Calculated properties

1. orthorhombic BaLaCuSe2S (Cmcm), electrons in the conduction band: r²SCAN+SOC Seebeck coefficient at 300 K and a carrier concentration of 1e+18 cm⁻³ -433 uV/K, Seebeck coefficient at 300 K and a carrier concentration of 1e+19 cm⁻³ -240 uV/K, Seebeck coefficient at 300 K and a carrier concentration of 1e+20 cm⁻³ -84 uV/K
2. 3C-SiC, calculated at 600 K: r²SCAN lattice thermal conductivity 200 W/(m K), isotopically pure lattice thermal conductivity 210 W/(m K), lattice thermal conductivity κ_L for 100 nm grains 81 W/(m K), phonon thermal diffusivity 59 mm²/s, C_V 3.33 MJ/(m³ K), anharmonic phonon line width in % of frequency (heat-capacity-weighted average) 0.37
3. monoclinic LaCuMgS3 (P21/m): r²SCAN √⟨u_a²⟩ of La at 298 K 0.089 angstrom, root-mean-square displacement of lanthanum atoms along b at 298 K 0.072 angstrom, La c-axis RMS displacement at 298 K 0.087 angstrom, √⟨u_a²⟩ of Cu at 298 K 0.126 angstrom, root-mean-square displacement of copper atoms along b at 298 K 0.111 angstrom, Cu c-axis RMS displacement at 298 K 0.096 angstrom
4. MnFeOTe (P21/m), at 300 K: r²SCAN (remark: metallic, and in good metals electrons carry most of the heat; the lattice part leaves out scattering by electrons, so may be too high) a-axis lattice thermal conductivity 2.1 W/(m K), lattice contribution to the b-axis thermal conductivity 4.7 W/(m K), lattice thermal conductivity κ_l in the c direction 1.7 W/(m K)
5. orthorhombic TlF3 (Pnma), calculated at 300 K: r²SCAN ω at 50% κ_ph accumulation (100 nm grains) 57 cm⁻¹, ω at 90% κ_ph accumulation (100 nm grains) 240 cm⁻¹
6. tetragonal YAgMgF6 (P42nm): r²SCAN (remark: signs depend on the cell's orientation) Pockels tensor component r51 0.70 pm/V, Pockels tensor component r33 -0.65 pm/V, Pockels tensor component r13 0.58 pm/V
7. MnAl2O4 (Imma), at 600 K: r²SCAN+U ω at 50% κ_ph accumulation (100 nm grains) 119 cm⁻¹, ω at 90% κ_ph accumulation (100 nm grains) 407 cm⁻¹
8. triclinic CaPdVO5 (P-1): r²SCAN Ca-projected mean phonon frequency 185 cm⁻¹, Pd-projected mean phonon frequency 203 cm⁻¹, V-projected mean phonon frequency 410 cm⁻¹, O-projected mean phonon frequency 424 cm⁻¹
9. orthorhombic La3AlS6 (Cmc21), calculated at 600 K: r²SCAN+rVV10 a-axis lattice thermal conductivity of a single 100 nm grain 1.2 W/(m K), intragranular κ_lat along the b axis (grain size 100 nm) 1.1 W/(m K), lattice thermal conductivity along the c axis within a single 100 nm grain 1.4 W/(m K)
10. Ba2MgMoO6 (Fm-3m): r²SCAN (remark: without LO-TO splitting) highest Γ-point phonon frequency 779 cm⁻¹ [observed: highest zone-centre phonon 779 cm⁻¹ (powder, Raman)]
11. wulfenite (PbMoO4), electrons in the conduction band: HSE06+SOC Seebeck coefficient at 900 K and a carrier concentration of 1e+18 cm⁻³ -747 uV/K, Seebeck coefficient at 900 K and a carrier concentration of 1e+19 cm⁻³ -549 uV/K, Seebeck coefficient at 900 K and a carrier concentration of 1e+20 cm⁻³ -350 uV/K, Seebeck coefficient at 900 K and a carrier concentration of 1e+21 cm⁻³ -152 uV/K
12. VCl3 (P-1): r²SCAN+U+rVV10 root-mean-square displacement of V along one axis at 298 K 0.114 angstrom, root-mean-square displacement of Cl along one axis at 298 K 0.132 angstrom
13. Ba2V2O7 (P-1): r²SCAN √⟨u_a²⟩ of O at 298 K 0.118 angstrom, root-mean-square displacement of oxygen atoms along b at 298 K 0.128 angstrom, O c-axis RMS displacement at 298 K 0.126 angstrom
14. orthorhombic K2CuNbSe4 (Fddd): r²SCAN+rVV10 hull distance 0.0 meV atom⁻¹, cohesive energy of the solid 4.03 eV per atom, density 4.02 g/cm3
15. orthorhombic LaGaOS2 (Pbcm), hole transport: r²SCAN+SOC highest power factor normalised by the relaxation time at 300 K 11 ×10¹⁰ W/(m K² s), highest power factor normalised by the relaxation time at 600 K 21 ×10¹⁰ W/(m K² s), highest power factor normalised by the relaxation time at 900 K 28 ×10¹⁰ W/(m K² s)
16. sodalite-type Li4Be3(AsO4)3Cl, calculated at 300 K: r²SCAN force from third-order IFCs as % of that from second-order IFCs at classical thermal displacements 16, Γ_4ph as a percentage of Γ_total for heat-carrying phonons 6, percent of lattice heat conduction due to interband phonon tunneling 4
17. monoclinic LaIn3S6 (P21/m), calculated at 300 K: r²SCAN ω at 50% κ_ph accumulation (100 nm grains) 44 cm⁻¹, ω at 90% κ_ph accumulation (100 nm grains) 140 cm⁻¹
18. half-Heusler TaPtGa: r²SCAN (remark: without LO-TO splitting) highest Γ-point phonon frequency 201 cm⁻¹
19. cubic Tl2SnCl6 (Fm-3m): r²SCAN+rVV10 maximum phonon frequency 338 cm⁻¹, maximum ω_LO(Γ) 332 cm⁻¹, first moment of the normalized phonon density of states 134 cm⁻¹, T_D derived from the average phonon frequency 257 K, width of the largest phonon bandgap 61 cm⁻¹, zero-point energy (ZPE) 24.9 meV atom⁻¹
20. L10 FePd: GGA-PBEsol ρ(300 K) 2.3 micro-ohm cm
21. cubic Zn(NO3)2 (Pa-3): r²SCAN root-mean-square displacement of Zn along one axis at 298 K 0.119 angstrom, root-mean-square displacement of N along one axis at 298 K 0.110 angstrom, root-mean-square displacement of O along one axis at 298 K 0.136 angstrom
22. 2H-SrNiO3: r²SCAN+U+SOC intrinsic electrical conductivity divided by the relaxation time at 900 K 0.00023 ×10¹⁸ per Ω m s
23. Cs2SiP2 (Ibam): r²SCAN+rVV10 maximum phonon frequency 482 cm⁻¹, maximum ω_LO(Γ) 482 cm⁻¹, first moment of the normalized phonon density of states 188 cm⁻¹, T_D derived from the average phonon frequency 361 K, width of the largest phonon bandgap 37 cm⁻¹, zero-point energy (ZPE) 35.0 meV atom⁻¹
24. rhombohedral Mg3Ga2S6 (R3), hole transport: HSE06+SOC Seebeck coefficient at 300 K and a carrier concentration of 1e+18 cm⁻³ 656 uV/K, Seebeck coefficient at 300 K and a carrier concentration of 1e+19 cm⁻³ 457 uV/K, Seebeck coefficient at 300 K and a carrier concentration of 1e+20 cm⁻³ 260 uV/K, Seebeck coefficient at 300 K and a carrier concentration of 1e+21 cm⁻³ 80 uV/K